First-principles data

In3Au [Fm-3m, #225] | DFT-LDA | volume: 22 Å^3/atom
PbSiS4 [I-4, #82], external pressure of 3 GPa | rev-vdW-DF2 | volume: 23 Å^3/atom
ordered In0.5Ga0.5P [Pmn21, #31], (001) in-plane biaxial strain of -0.75% | GFN1-xTB (tight binding) | volume: 24 Å^3/atom
RuNiAl2 [P4/mmm], at 6 GPa | revPBE | volume: 13 Å^3/atom
cubic caesium lead bromide | PBEsol+D3(BJ) | volume: 39 Å^3/atom; vs experimental value: volume 40.45 Å³/atom (diffraction)
Ti4WC2N3 [R3m, #160] | DFT (PBEsol) | volume: 10 Å^3/atom
HfSnO4 [P-4m2] | MACE-MPA-0 (machine-learned potential) | volume: 12 Å^3/atom
cubic double perovskite strontium magnesium tungstate | PET-OMat-S+D3(BJ) (machine-learned potential) | volume: 13 Å^3/atom
Ag5FBr4 [I4/mmm] | DFT (PBEsol) | volume: 23 Å^3/atom
ordered Sn0.25Si0.75 [P3m1, #156], -1.6% strain applied along the [11-20] axis | DFT-LDA | volume: 23 Å^3/atom
CoNi3Si8 [Cmmm, #65], +0.8% strain applied along the [010] axis | GFN1-xTB (tight binding) | volume: 15 Å^3/atom
orthorhombic zinc silicon nitride [Pna21, #33], (001) in-plane biaxial strain of +0.5% | PBEsol+D3 | volume: 10 Å^3/atom